Crystal & Space group & Functional & Result & expt. \\
\hline
NbMoSe2Te2 & P-6m2 & optB88-vdW & lowest optical phonon at the zone centre (negative if imaginary) 17.52 cm⁻¹ & - \\
cubic ordered Mg$_{0.75}$Zn$_{0.25}$S & Pm$\bar{3}$m & MS2 & calculated band gap 0.38 eV & - \\
tetragonal Ca$_2$TiSiO$_6$ & P4/mmm & SevenNet-l3i5+D3(BJ) (machine-learned potential) & bulk modulus 212 GPa & Ca2TiSiO6 (Fm-3m): bulk modulus 188 GPa (ultrasonic interferometry) \\
trigonal ordered TiS$_{0.5}$Se$_{1.5}$ & P3m1 & rev-vdW-DF2 & volume 21.6 Å³ per atom & - \\